| Crystal | Symmetry | Case | Method | Result | observed |
|---|---|---|---|---|---|
| UPTe | I4/mmm | - | PBEsol | lattice parameter along the a axis 4.014 Å; lattice constant c 16.50 Å; density 9.909 g/cm3; mean distance to the closest neighbouring atom 2.838 Å | a = 4.1, c = 17.026 Å (powder, X-ray diffraction) |
| Au5Co | P4/mmm | ε_biax = +0.75% in the (001) plane | PBEsol | lattice parameter along the a axis 2.860 Å; lattice constant c 11.74 Å; density 18.04 g/cm3; mean distance to the closest neighbouring atom 2.754 Å; minimum first-shell distance around Au 2.649 Å; distance from Au to its farthest first-shell neighbor 2.907 Å | - |